Simulation summary

With r²SCAN, we obtain for BaMn2Al2 in I4/mmm (remark: without LO-TO splitting) a top zone-centre optical mode of 235 cm-1.
Calculations on stannite-type Ag2ZnGeS4 with PET-OMAD-S (machine-learned potential) (remark: without LO-TO splitting) yield a top zone-centre optical mode of 365 cm-1.
With PET-OMat-S (machine-learned potential), we obtain for Zr5Ru4In in P4/mmm (remark: without LO-TO splitting) a top zone-centre optical mode of 259 cm-1.
With GFN1-xTB (tight binding), we obtain for Ga7P4As3 in R3m (remark: without LO-TO splitting) a top zone-centre optical mode of 338 cm-1.
Calculations on AgInSe2 (silver indium selenide) in P42/m with AM05 (remark: without LO-TO splitting) yield a top zone-centre optical mode of 244 cm-1. As measured, AgInSe2 (I-42d) has a highest zone-centre phonon of 219 cm⁻¹ (single crystal, polarised far-infrared reflectivity at room temperature).
Calculations on SbAsSe in P4/nmm with r²SCAN (remark: without LO-TO splitting) yield a top zone-centre optical mode of 135 cm-1.
With EAM (force field), we obtain for FeCo6Pt7 in C2/m (remark: without LO-TO splitting) a top zone-centre optical mode of 244 cm-1.
Calculations on XeCl2 (xenon dichloride) in I4/mmm with rVV10 (remark: without LO-TO splitting) yield a top zone-centre optical mode of 437 cm-1.